{"compound": "La4Pb3", "space_group": "I-43d", "method": "r²SCAN+rVV10", "ΔH_f [eV/atom]": -0.84, "experiment": "formation enthalpy = -489.1 kJ/mol (300 K, direct isoperibol calorimetry)"}
{"compound": "CaAl2Cl8", "space_group": "C2/c", "method": "r²SCAN+rVV10", "ΔH_f [eV/atom]": -2.11}
{"compound": "Na3TlBr4", "space_group": "Pmmm", "method": "r²SCAN+rVV10", "ΔH_f [eV/atom]": -1.55}
{"compound": "LaI2", "space_group": "P-3m1", "system": "no spin", "method": "r²SCAN+rVV10", "ΔH_f [eV/atom]": -1.58}
{"compound": "Ni5AlSi2", "space_group": "Pbam", "method": "GGA-PBE", "ΔH_f [eV/atom]": -0.49}
{"compound": "Na4GeO3", "space_group": "Cc", "method": "r²SCAN", "ΔH_f [eV/atom]": -1.59}
{"compound": "Li2ZnS2", "space_group": "P3m1", "system": "no spin", "method": "r²SCAN", "ΔH_f [eV/atom]": -1.26}
{"compound": "L12 Mn3Pt", "space_group": "Pm-3m", "method": "GGA-PBE", "ΔH_f [eV/atom]": -0.20}
{"compound": "scheelite ErVO4", "method": "r²SCAN", "ΔH_f [eV/atom]": -3.30}
{"compound": "RaNiIO6", "space_group": "P312", "method": "r²SCAN", "ΔH_f [eV/atom]": -1.27}
{"compound": "MoCl3", "space_group": "Pnna", "method": "r²SCAN+U+rVV10", "ΔH_f [eV/atom]": -1.26, "experiment": "MoCl3 (phase not stated): formation enthalpy = -92.5 kcal/mol (298 K)"}
{"compound": "B2 ZrRh", "method": "GGA-PBE", "ΔH_f [eV/atom]": -0.76}
{"compound": "Pd9As", "space_group": "C2/m", "method": "GGA-PBE", "ΔH_f [eV/atom]": -0.15}
{"compound": "Th4Ni3Rh", "space_group": "P21/m", "method": "r²SCAN", "ΔH_f [eV/atom]": -0.53}
{"compound": "CaMgGe", "space_group": "Pnma", "method": "GGA-PBE", "ΔH_f [eV/atom]": -0.58}
{"compound": "SrGa2S4", "space_group": "I-4", "method": "vdW-DF3-opt2", "ΔH_f [eV/atom]": -1.18}